{"formula": "monoclinic Hf2In2O7", "sg": "C2/m", "xc": "DFT (r2SCAN)", "remark": "doubtful: it includes the strain energy of another functional's geometry", "E_form [eV atom⁻¹]": -2.72}
{"formula": "trigonal Ti2S3Se", "sg": "P3m1", "xc": "rev-vdW-DF2", "density of electronic states g(E) within roughly 0.2 eV on either side of the Fermi level [states/eV per atom]": 0.213}
{"formula": "monoclinic NiCoGeSi", "sg": "P21/m", "xc": "DFT-PBEsol", "shortest Ni–neighbor distance in the first coordination shell [Å]": 2.285, "distance from Ni to its farthest first-shell neighbor [Å]": 2.752}
{"formula": "MoWS4", "case": "two-dimensional crystal, +1% in-plane biaxial strain", "xc": "DFT-PBE", "CBM effective mass [m_0]": 0.37}
{"formula": "trigonal Mo2S3Se", "sg": "P3m1", "case": "-1% uniaxial strain parallel to [0001]", "xc": "GFN1-xTB (tight binding)", "remark": "doubtful: it relaxed to a cell whose proportions differ from the given one's by over 8%", "CBM effective mass [m_0]": 0.81}
{"formula": "Zn2PBr", "sg": "R3m", "case": "+2% biaxial strain in the (0001) plane, other dimensions held", "xc": "DFT (LDA)", "calculated band gap [eV]": 0.00}
{"formula": "B33 ZrCu", "xc": "DFT-PBEsol", "volume per atom [Å^3/atom]": 16.9}
{"formula": "hexagonal MoCrN2", "sg": "P63/mmc", "case": "(0001) biaxial strain, ε = +3.6%", "xc": "CHGNet 0.3.0 (machine-learned potential)", "volume per atom [Å^3/atom]": 9.5}
{"formula": "BaCa7Zn4S12", "sg": "Pm", "xc": "DFT-PBEsol", "mh* (harmonic average over directions) [m_0]": 0.700}
{"formula": "tetragonal Ti3SrBa2O9", "sg": "P4mm", "case": "+1.6% biaxial strain in (001), no Poisson relaxation", "xc": "DFT (LDA)", "calculated smallest direct gap [eV]": 1.980}
{"formula": "rhombohedral SnGe6Si", "sg": "R3m", "case": "(11-20) biaxial strain, ε = +1%", "xc": "GFN1-xTB (tight binding)", "density of electronic states g(E) within roughly 0.2 eV on either side of the Fermi level [states/eV per atom]": 0.050, "elastic strain energy [meV per atom]": 1.799, "mean in-plane stress σ∥ (positive = tensile) [GPa]": 1.137}
{"formula": "GaSbBr6", "case": "two-dimensional crystal, +1.5% in-plane biaxial strain", "xc": "AM05", "electron affinity [eV]": 4.26}
{"formula": "monoclinic Sb3B5As8", "sg": "Pm", "xc": "DFT-PBEsol", "calculated band gap [eV]": 0.00}
{"formula": "trigonal InAl2N3", "sg": "P-3m1", "case": "+2% biaxial strain in (0001), no Poisson relaxation", "xc": "mBJ", "calculated smallest direct gap [eV]": 3.168}
{"formula": "cubic TaCu3Se4", "sg": "P-43m", "xc": "HSEsol", "calculated band gap [eV]": 2.46, "lab value": "band gap 2.43 eV (powder, optical absorption)"}
{"formula": "orthorhombic Ga6Zn3Nb4Si3", "sg": "Pmm2", "xc": "PET-OMat-S (machine-learned potential)", "lowest optical phonon frequency at Γ (imaginary shown as negative) [cm^-1]": 78.02}
{"formula": "cubic Laves phase Co2Sc", "xc": "SevenNet-l3i5 (machine-learned potential)", "lowest optical phonon frequency at Γ (imaginary shown as negative) [cm^-1]": 110.9}
{"formula": "rutile SnO2", "sg": "P42/mnm", "case": "+3.6% biaxial strain in the (001) plane", "xc": "DFT-PBEsol", "remark": "without LO-TO splitting", "ω_max(Γ) [cm^-1]": 674, "lab value": "unstrained SnO2 (rutile, P42/mnm): highest zone-centre phonon 776 cm⁻¹ (single crystal, B2g, Raman)"}
{"formula": "Ag2H2OS", "sg": "Pm", "case": "on the lattice of Na2H2OS", "xc": "DFT-PBEsol", "mean nearest-neighbour (NN) spacing [Å]": 1.531, "Ag-site bond distance averaged over the first neighbor shell [Å]": 2.667}
{"formula": "orthorhombic Cu4Ni2Co", "sg": "Imm2", "case": "+1.5% uniaxial strain parallel to [010]", "xc": "DFT-PBE", "volume per atom [Å^3/atom]": 11.5}
{"formula": "orthorhombic WTaSe4", "sg": "Pmmn", "xc": "PBE+D3(BJ)", "cell parameter a [Å]": 3.353, "lattice parameter b [Å]": 12.66, "unit-cell parameter c [Å]": 5.810, "crystallographic density Dx [g cm⁻³]": 9.164, "mean nearest-neighbour (NN) spacing [Å]": 2.552, "shortest Se–neighbor distance in the first coordination shell [Å]": 2.545, "lab value": "W0.50Ta0.50Se2 (alloy, CdCl2 type, R-3m): density 8.999 g/cm³ (powder, X-ray density)"}
{"formula": "rhombohedral Zr3CN", "sg": "R3m", "xc": "PET-OMAD-S (machine-learned potential)", "remark": "without LO-TO splitting", "ω_max(Γ) [cm^-1]": 562}
{"formula": "tetragonal MgBr2", "sg": "P42/mnm", "xc": "DFT (r2SCAN)", "mean electronic dielectric constant ε∞": 3.332}
{"formula": "tetragonal Mg2SSe", "sg": "P-4m2", "xc": "PET-OMat-S+D3(BJ) (machine-learned potential)", "stiffness matrix element C44 [GPa]": 23.12, "Poisson's ratio from the Hill-averaged bulk and shear moduli": 0.364, "longitudinal sound velocity vl (polycrystalline) [km s⁻¹]": 5.209, "shear sound speed (polycrystalline) [km s⁻¹]": 2.408, "Debye temperature from elastic wave velocities [K]": 280.0}